First-principles data

Within GFN1-xTB (tight binding), ordered Ge0.75Si0.25 (P6_3mc) is found to have an average volume per atom of 23.7 A^3/atom.

Within LDA, N2O7Si (P6_3/m) is found to have an average volume per atom of 9.5 A^3/atom.

Within CHGNet 0.3.0 (machine-learned potential), goethite (FeHO2) (Pnma) (remark: not the ground state) is found to have an average volume per atom of 8.9 A^3/atom. In the lab, it shows a volume of 8.63 Å³/atom (273 K, diffraction).

Within SevenNet-l3i5 (machine-learned potential), Al2GaO6Sc (R3) (R3 ordered phase, 50% dissimilar pairs) is found to have an average volume per atom of 9.8 A^3/atom.

Al2Ga3InP6 (R3) was studied in GFN1-xTB (tight binding), where its average volume per atom equals 22.5 A^3/atom.

BaBiSr (Imm2) (-1.2% biaxial strain parallel to (100)) was studied in AM05, where its average volume per atom equals 40.4 A^3/atom.

Within PET-OMat-S (machine-learned potential), CGeSi2 (R3m) is found to have an average volume per atom of 16.1 A^3/atom.

O4SiTi (F-43m) was studied in LAK, where its average volume per atom equals 20.7 A^3/atom.

BaCaHf2O6 (Pm) ([010] axis strained uniaxially by +2.25%) was studied in PBEsol, where its average volume per atom equals 14.2 A^3/atom.

Within PBEsol, CN2Nb2Ta (Immm) (-1.5% biaxial strain parallel to (001)) is found to have an average volume per atom of 10.5 A^3/atom.

Within PBE, PbTl (R-3m) is found to have an average volume per atom of 31.5 A^3/atom.

ordered Al0.5Ga0.5P (P3m1) was studied in PW91, where its average volume per atom equals 21.2 A^3/atom.

Within LDA+SOC, half-Heusler VRuSb (F-43m) is found to have an average volume per atom of 17.4 A^3/atom.

AlNi (P2_13) was studied in r2SCAN, where its average volume per atom equals 12.0 A^3/atom. In experiments on AlNi (Pm-3m), the volume is 11.96 Å³/atom (diffraction).

BaHfO6SrZr (Pmmm) (5 GPa) was studied in PBEsol, where its average volume per atom equals 13.8 A^3/atom.

Within MACE-MPA-0 (machine-learned potential), NbO4Ru (Cmmm) ([010] axis strained uniaxially by -2.4%) is found to have an average volume per atom of 11.5 A^3/atom.